Simulation summary

At the r2SCAN meta-GGA level, Ti2IrGa3 [No. 194] shows a total DOS at the Fermi energy calculated with SOC of 0.45 per eV per atom.

At the r2SCAN+rVV10 shifted to the HSE06 gap level, CdMoTeO6 [P-421m] shows a refractive index extrapolated to infinite wavelength of 2.16, a high-frequency dielectric constant of 4.68, an optical constant n at 589 nm of 2.24, a Δn (long-wavelength limit) of 0.149, a birefringence at a wavelength of 589 nm of 0.176 and a constringence of 22. Measurements on it find a size of the birefringence of 0.2868 (at 514 nm, optically negative, ordinary less extraordinary index).